compound	space group	system	theory	remark	electron work function [eV]	experiment
Mg3Bi	Pm-3m	(111) surface, 10.5 Å film	PBE+D3(BJ)	-	3.94	-
Pb2SnSe3	Immm	(100) surface, 10.7 Å film	HSE06	doubtful: the step to a band edge, which was taken from another method's bands, may not hold here	4.20	-
(110)-oriented TaMn2Al surface	Fm-3m, #225	4.2 Å slab	LDA	-	4.72	-
(010)-oriented pyrite-type palladium diselenide surface	-	9.4 Å slab	optB86b-vdW	-	5.02	PdSe2 (puckered pentagonal layered, Pbca): work function = 4.88 eV (film, 20 layers, Kelvin probe force microscopy)
AuCuSn2	P-3m1	(10-10) surface, 3.7 Å film	PBEsol	-	4.38	-
(110)-oriented CoNiCu surface	Imm2, #44	10.1 Å slab	optB88-vdW	-	5.06	-
ZrTiSe4	P2/m, #10	two-dimensional crystal, number of layers: 2	r²SCAN+D3(BJ)	-	5.48	-
HfZrSe2Te2	P2/m, #10	two-dimensional crystal, 1-layer	rVV10	-	5.07	-